r2SCAN+rVV10 predicts that Tl2Sn2S5 in C2/c (remark: without LO-TO splitting) has an ω_max(Γ) of 350 cm⁻¹.
r²SCAN gives CuAl in C2/m (remark: without LO-TO splitting) an ω_max(Γ) of 387 cm⁻¹.
r²SCAN gives RbLu(SO4)2 in P2/c (remark: without LO-TO splitting) an ω_max(Γ) of 1287 cm⁻¹.
r2SCAN+U gives Fe2SiO4 in R-3 (remark: without LO-TO splitting) an ω_max(Γ) of 838 cm⁻¹. Measurements on Fe2SiO4 (Pnma) find a highest zone-centre phonon of 947 cm⁻¹ (293 K, polarized Raman spectroscopy).
r²SCAN predicts that SrLaRhO4 in I4mm (remark: has imaginary modes; without LO-TO splitting) has an ω_max(Γ) of 641 cm⁻¹.
PBEsol+U predicts that VO2(M1) (remark: has imaginary modes; without LO-TO splitting) has an ω_max(Γ) of 801 cm⁻¹. Experiment gives it a highest zone-centre phonon of 710 cm⁻¹ (low-temperature phase, infrared-active, E perpendicular to a_m, infrared spectroscopy).
r2SCAN+rVV10 predicts that BaGdCuSe3 in Cmcm (remark: without LO-TO splitting) has an ω_max(Γ) of 195 cm⁻¹.
r2SCAN+U predicts that MgNi2O3(O2) in Cmcm (remark: has imaginary modes; without LO-TO splitting) has an ω_max(Γ) of 1125 cm⁻¹.
r²SCAN predicts that RhVO4 in I4_1md (remark: has imaginary modes; without LO-TO splitting) has an ω_max(Γ) of 809 cm⁻¹.
r²SCAN predicts that AgMgPO4 in I-4 (remark: without LO-TO splitting) has an ω_max(Γ) of 1038 cm⁻¹.
r²SCAN predicts that ZnHfN2 in I4_1/amd (remark: has imaginary modes; without LO-TO splitting) has an ω_max(Γ) of 582 cm⁻¹.
r2SCAN+rVV10 predicts that BPSe4 in P222 (remark: without LO-TO splitting) has an ω_max(Γ) of 661 cm⁻¹.
r²SCAN gives Ca4N2Se in Cmcm (remark: without LO-TO splitting) an ω_max(Γ) of 517 cm⁻¹.
r²SCAN gives YTiTaO6 in P21/c (remark: without LO-TO splitting) an ω_max(Γ) of 861 cm⁻¹.
r²SCAN gives TiSn2O6 in P4_2/mnm (remark: without LO-TO splitting) an ω_max(Γ) of 774 cm⁻¹.
r2SCAN+U gives Cu2NiGeO4 in P2/m (remark: without LO-TO splitting) an ω_max(Γ) of 738 cm⁻¹.
r²SCAN gives rock-salt AgF in Fm-3m (remark: has imaginary modes; without LO-TO splitting) an ω_max(Γ) of 192 cm⁻¹. When it is measured, the zone-centre TO phonon is 5.1 THz (NaCl structure).
r²SCAN predicts that CaMgSn in Pnma (remark: without LO-TO splitting) has an ω_max(Γ) of 251 cm⁻¹.
r²SCAN gives ScFe4Al8 in I4/mmm (remark: without LO-TO splitting) an ω_max(Γ) of 414 cm⁻¹.
r2SCAN+rVV10 predicts that BaTa2S6 in C2/m (remark: has imaginary modes; without LO-TO splitting) has an ω_max(Γ) of 442 cm⁻¹.
r²SCAN predicts that Ba2Bi2O5 in P21/c (remark: without LO-TO splitting) has an ω_max(Γ) of 596 cm⁻¹.
r²SCAN gives La2YTaO7 in Cmcm (remark: has imaginary modes; without LO-TO splitting) an ω_max(Γ) of 851 cm⁻¹.
r2SCAN+U predicts that La2NiRuO6 in P21/c (remark: without LO-TO splitting) has an ω_max(Γ) of 668 cm⁻¹.
r²SCAN gives spinel Ni2CoS4 (remark: without LO-TO splitting) an ω_max(Γ) of 378 cm⁻¹.